1. B20 iron germanide in P2₁3, No. 198: RPBE volume 13.0 Å³/atom [experiment: volume 12.89 Å³/atom (diffraction)]
2. cubic sodium sulfide: HSE06 volume 23.1 Å³/atom [experiment: volume 23.39 Å³/atom (diffraction)]
3. wurtzite aluminum nitride in P6₃mc, No. 186: SCAN volume 10.3 Å³/atom [experiment: volume 10.43 Å³/atom (diffraction)]
4. cubic Cs₂NaBiCl₆ (cesium sodium bismuth chloride) in Fm-3m, No. 225: HSE06 volume 33.1 Å³/atom [experiment: volume 31.87 Å³/atom (298 K, diffraction)]
5. CeCoIn5 in P4/mmm: r2SCAN+D3 volume 22.5 Å³/atom [experiment: volume 22.80 Å³/atom (diffraction)]
6. half-Heusler HfPdSn: r²SCAN volume 21.0 Å³/atom [experiment: volume 20.83 Å³/atom (diffraction)]
7. wurtzite MgTe in P63mc: vdW-DF-cx volume 33.9 Å³/atom [experiment: volume 32.42 Å³/atom (diffraction)]
8. beta-lithium aluminide: PBEsol volume 15.8 Å³/atom